Calculated properties

Measurements on unstrained Mg3BN3 (P63/mmc) find a volume of 12.46 Å³/atom (diffraction). Within HSE06, magnesium boron nitride in P4/mmm (-2% biaxial strain parallel to (001)) is found to have a volume of 10.3 Å³ per atom.
Within EAM (force field), Ni₃Pd₃Co₄ in P3m1 (-1% axial strain in the [112̄0] direction) is found to have a volume of 12.4 Å³ per atom.
Within HISS, InIr₄Ca₂Ge₃ in P4̄m2 is found to have a volume of 18.4 Å³ per atom.
When Li (R-3m) is measured, the volume is 21.06 Å³/atom (20 K, diffraction). Within PBEsol, Sm-type metallic lithium is found to have a volume of 20.1 Å³ per atom.
Within PET-OMat-S+D3(BJ) (machine-learned potential), ordered CuBS₀.₅Se₁.₅ in P1 is found to have a volume of 15.8 Å³ per atom.
Within PBEsol, NaBrF₂ in R3̄m (under 15 GPa) is found to have a volume of 13.8 Å³ per atom.
Cu₆PNbS₈ in P4̄m2 was studied in HSE06, where its volume equals 22.7 Å³ per atom.
Within LDA, ordered In₀.₂₅Ga₀.₇₅P₀.₇₅Sb₀.₂₅ in P3m1 is found to have a volume of 23.0 Å³ per atom.
Tl3SO3F3 in R3 was studied in HSE06, where its volume equals 25.6 Å³ per atom.
Measurements on unstrained NiO (Fm-3m) find a volume of 9.11 Å³/atom (diffraction). Within revTPSS, NiO in Fm-3m (+1.6% biaxial strain in the (001) plane) (remark: not the ground state) is found to have a volume of 9.4 Å³ per atom.
Experimentally, C10H4Br4N2 (Cc) at ambient pressure has a volume of 15.21 Å³/atom (110 K, diffraction). C₁₀H₄Br₄N₂ in Cc (under 6 GPa) was studied in r2SCAN+D3(BJ)-ATM, where its volume equals 12.0 Å³ per atom.
Sb₂Al₅P₄As₃ in R3m was studied in GFN1-xTB (tight binding), where its volume equals 23.0 Å³ per atom.
Cu₆IrNi in P4/mmm was studied in PET-OMat-S (machine-learned potential), where its volume equals 12.1 Å³ per atom.
half-Heusler TiPtGe in F-43m (+1.5% uniaxial strain along [110]) was studied in rSCAN, where its volume equals 17.6 Å³ per atom.
As measured, unstrained MgB4 (Pnma) has a volume of 9.04 Å³/atom (diffraction). magnesium tetraboride in Pnma (-1.2% biaxial strain parallel to (100)) was studied in SevenNet-0 (machine-learned potential), where its volume equals 8.8 Å³ per atom.
NiRuAl3 in I4mm was studied in r2SCAN+rVV10, where its volume equals 13.0 Å³ per atom.
Within PBEsol, In5Al3N4As4 in R3m is found to have a volume of 19.3 Å³ per atom.
Within HSE12s, La5Cd2Sn in I4/mcm is found to have a volume of 33.2 Å³ per atom.
Within r2SCAN, Fe₂MnSiGe in Pmma is found to have a volume of 13.3 Å³ per atom.
ordered Ba₀.₅Sr₀.₅SnBr₆ in R3̄m was studied in PBEsol, where its volume equals 40.5 Å³ per atom.
Within MACE-MPA-0 (machine-learned potential), RbNa5As2 in P3m1 is found to have a volume of 29.5 Å³ per atom.
Within PBEsol, MoK₃S₄ in I4̄3m is found to have a volume of 27.5 Å³ per atom.
Within SevenNet-l3i5 (machine-learned potential), CuSrSe₂ in Cmcm (-2.4% biaxial strain parallel to (001)) is found to have a volume of 25.9 Å³ per atom.
ordered In₀.₆Al₀.₄P₀.₄Sb₀.₆ in R3m (-1.2% axial strain in the [11̄00] direction) was studied in r2SCAN, where its volume equals 28.8 Å³ per atom.